DFT results

Formula  Space group  System  Method  V/N [Å^3/atom]  experimental value
GaSe3  P-1  -  DFT-HSE06  32.9  -
CoAl₂Ta₃O₆F₁₂  P3̄  spin polarisation off  r2SCAN+rVV10  11.9  -
ScZrTiB₆  P6mm  -  DFT-r2SCAN  9.6  -
AgNiCoO₄  Pnma  -  DFT-r2SCAN  10.1  -
Rb₄Cu₆O₅  P6̄2c  -  r2SCAN+U  19.0  -
NaGaTe2  Pmc21  -  DFT-r2SCAN  34.7  -
Rh₃Zn₂Si  P3̄m1  -  DFT-r2SCAN  12.9  -
Na₂Li₂B₂O₅  Cmcm  -  DFT-r2SCAN  9.9  volume 10.07 Å³/atom (296 K, diffraction)
LiAl(CN2)2  Pbcn  -  B3LYP  10.1  -
tetragonal cerium dicarbide  -  spin polarisation off  DFT-r2SCAN  14.9  CeC2 (I4/mmm): volume 16.21 Å³/atom (diffraction)
ZnInSbTe  Pca2₁  -  DFT-r2SCAN  31.9  -
Mn₂GeAs₃  Imm2  -  DFT-r2SCAN  23.3  -